Calculated properties

We ran AM05 on LiZrIrSn (space group F-43m) (remark: without LO-TO splitting) and found that its ω<sub>max</sub>(Γ) is 391 1/cm.

When LuAlTa<sub>2</sub>O<sub>8</sub> (space group Imm2, no. 44) is calculated with DFT-HSE06, the calculated band gap is 4.43 eV.

When AuCu<sub>4</sub>InSn<sub>2</sub> (space group Pmm2, no. 25) is calculated with optB86b-vdW (remark: doubtful: it includes the strain energy of another functional's geometry), the ΔH<sub>mix</sub> relative to AuCu<sub>4</sub>Sn<sub>3</sub> (Pmm2) and AuCu<sub>4</sub>In<sub>3</sub> (Pmm2) is 4.121 meV per atom.

We ran PET-MAD-S 1.6 (machine-learned potential) on AgBiF<sub>4</sub> (space group I4<sub>1</sub>/amd, no. 141) and found that its lowest zone-centre optic mode frequency (negative when imaginary) is 70.77 1/cm.

We ran PET-MAD-S 1.6 (machine-learned potential) on KSrRhF<sub>6</sub> (space group P312, no. 149) and found that its mean atomic volume is 16.6 Å^3/atom.

We ran SCAN+rVV10 on ZnIrBa2O6 (space group Fm-3m) (+2% (001) biaxial strain) (remark: not the ground state) and found that its magnetic moment is 0.30 Bohr magnetons per atom.

We ran DFT-HSE06 on Cs<sub>2</sub>MoOF<sub>5</sub> (space group I4mm, no. 107) (-3.6% biaxial strain in the (001) plane, other dimensions held) and found that its highest spin magnetic moment among all atomic sites is 0.532 Bohr magnetons, its E<sub>strain</sub> is 6.089 meV per atom and its mean in-plane stress (negative in compression) is -1.340 GPa.

When Fr<sub>4</sub>K<sub>2</sub>I<sub>5</sub>Br (space group C2/m, no. 12) is calculated with DFT-PBEsol, the polycrystalline shear modulus in the Voigt-Reuss-Hill approximation is 4.82 GPa, the Young's modulus (Voigt–Reuss–Hill average) is 12.56 GPa, the Γ-point frequency of the computational cell's topmost phonon branch is 107.7 1/cm, the ΔH<sub>mix</sub> relative to Fr<sub>2</sub>KI<sub>3</sub> (P-3m1) and Fr<sub>2</sub>KBr<sub>3</sub> (P-3m1) is 1.529 meV per atom, the Voigt-Reuss-Hill Poisson ratio ν<sub>VRH</sub> is 0.304 and the isotropic aggregate V<sub>P</sub> is 1.945 km s⁻¹.

We ran DFT-PBEsol on CaSnSe<sub>2</sub> (space group R-3m, no. 166) (remark: doubtful) and found that its orientationally averaged electronic relative permittivity ε<sub>r</sub>,∞ is 10.03 and its direction-averaged n(0) is 3.166.

When W<sub>3</sub>Te<sub>5</sub>Se (space group Cm, no. 8) (on the lattice of W3Te5S) is calculated with r2SCAN+rVV10, the calculated band gap is 1.05 eV.

We ran DFT-r2SCAN on Al<sub>3</sub>PSb<sub>2</sub> (space group P3m1, no. 156) (-0.8% uniaxial strain along [0001]) and found that its E<sub>strain</sub> is 0.624 meV per atom and its applied uniaxial stress (σ > 0 for tension) is -0.947 GPa.

We ran LAK on Sn<sub>2</sub>Sb<sub>2</sub>Te<sub>5</sub> (space group Cm, no. 8) (remark: doubtful: it includes the strain energy of another functional's geometry) and found that its E<sub>form</sub> is -0.06 eV/atom.

We ran r2SCAN+D3(BJ)-ATM on Ba<sub>4</sub>Ta<sub>2</sub>O<sub>9</sub> (space group P6<sub>3</sub>/m, no. 176) and found that its E<sub>form</sub> is -3.26 eV/atom.

We ran DFT-PBEsol on Al<sub>3</sub>As<sub>2</sub>Sb (space group Imm2, no. 44) (+4.5% biaxial strain in the (010) plane) and found that its lowest zone-centre optic mode frequency (negative when imaginary) is 75.74 1/cm, its mean phonon thermal conductivity κ<sub>ph</sub> at a temperature of 300 K is 28.68 W m-1 K-1 and its average lattice thermal conductivity of the isotopically pure crystal at 300 K is 29.14 W m-1 K-1.

We ran DFT-r2SCAN on Au2AgCu (space group Cmmm) and found that its density of states within about 0.2 eV of the Fermi energy is 0.283 states/eV per atom, its Fermi velocity averaged over the Fermi surface is 11.50 10⁵ m/s, its direction-averaged ω<sub>p</sub> is 8.275 eV and its product of resistivity and electron mean free path, averaged over directions is 9.234 10⁻¹⁶ Ω m².

We ran PET-OMat-S+D3(BJ) (machine-learned potential) on AlGa<sub>2</sub>P<sub>3</sub>Ge<sub>3</sub>S<sub>3</sub> (space group P31m, no. 157) and found that its polycrystalline shear modulus in the Voigt-Reuss-Hill approximation is 29.57 GPa, its Young's modulus (Voigt–Reuss–Hill average) is 70.63 GPa, its Γ-point frequency of the computational cell's topmost phonon branch is 428.0 1/cm, its ΔH<sub>mix</sub> relative to AlPGeS (P3m1) and GaPGeS (P3m1) is -2.280 meV per atom and its Voigt-Reuss-Hill Poisson ratio ν<sub>VRH</sub> is 0.194.

We ran DFT-r2SCAN on ordered Si<sub>0.5</sub>Ge<sub>0.25</sub>Sn<sub>0.25</sub> (space group Cm, no. 8) (-1.5% uniaxial strain along [010], other dimensions held) and found that its E<sub>strain</sub> is 2.339 meV per atom and its applied uniaxial stress (σ > 0 for tension) is -2.046 GPa.

We ran DFT-HSE06 on ordered Mg<sub>0.5</sub>Hg<sub>0.5</sub>Se (space group Pmn2<sub>1</sub>, no. 31) and found that its calculated band gap is 1.36 eV.

When SrCu<sub>2</sub>O<sub>2</sub> (space group I4<sub>1</sub>/amd, no. 141) (+0.8% uniaxial strain along [110]) is calculated with DFT-r2SCAN, the strain averaged over the two transverse directions is -0.243 %.

When InGa<sub>2</sub>AlAs<sub>4</sub> (space group R3m, no. 160) is calculated with MGGAC, the calculated minimum direct energy gap is 1.624 eV.

We ran PBEsol+DMFT on HfZrRh4 (space group F-43m) and found that its calculated band gap is 0.00 eV.

We ran DFT-r2SCAN on ordered Sr<sub>2</sub>Sb<sub>0.5</sub>As<sub>0.5</sub> (space group P4/mmm, no. 123) and found that its ρ(300 K) is 32.4 μΩ cm.

We ran r2SCAN+D3(BJ)-ATM on stannite-type Cu<sub>2</sub>CdSiTe<sub>4</sub> and found that its calculated minimum direct energy gap is 0.787 eV.

We ran DFT-PBEsol on PtB<sub>2</sub> (platinum diboride) (space group Pmmn, no. 59) and found that its density of states within about 0.2 eV of the Fermi energy is 0.313 states/eV per atom.

When M'-lutetium orthotantalate is calculated with DFT-r2SCAN, the orientationally averaged electronic relative permittivity ε<sub>r</sub>,∞ is 4.403 and the direction-averaged n(0) is 2.098. As measured, LuTaO4 (P2/c) has an electronic permittivity of 4.18 (M'-type fergusonite, P2/a, ceramic, 300 K, infrared reflectivity fit).

We ran DFT-HSE06 on Na3Ba3AsSb2 (space group P-62m) and found that its lowest zone-centre optic mode frequency (negative when imaginary) is 67.49 1/cm.

When RbKN2F (space group C2/m) is calculated with DFT-HSE06, the calculated band gap is 0.00 eV.

When Ba<sub>2</sub>Zn<sub>3</sub> (space group R-3m, no. 166) is calculated with DFT-HSE06, the lowest zone-centre optic mode frequency (negative when imaginary) is 47.68 1/cm.

When HgPdAu6 (space group I4/mmm) is calculated with DFT-r2SCAN, the crystal density is 17.62 g/cm³, the average nearest-neighbor distance ⟨d<sub>NN</sub>⟩ is 2.899 Å, the a-axis length is 4.099 Å, the cell parameter along the c axis is 16.70 Å and the ⟨d⟩ from the Hg site to its 12 NNs is 2.917 Å.

We ran MS-PBEl on BaBiPO<sub>6</sub> (space group P312, no. 149) and found that its E<sub>form</sub> is -1.73 eV/atom.

When GaAl<sub>3</sub>N<sub>2</sub>As<sub>2</sub> (space group P3m1, no. 156) (on the lattice of GaAl3N2P2) is calculated with DFT-PBEsol, the lowest zone-centre optic mode frequency (negative when imaginary) is 36.98 1/cm.

We ran r2SCAN+D3(BJ) on K<sub>2</sub>SeO<sub>3</sub> (space group P-3m1, no. 164) and found that its electron effective mass is 1.28 m0.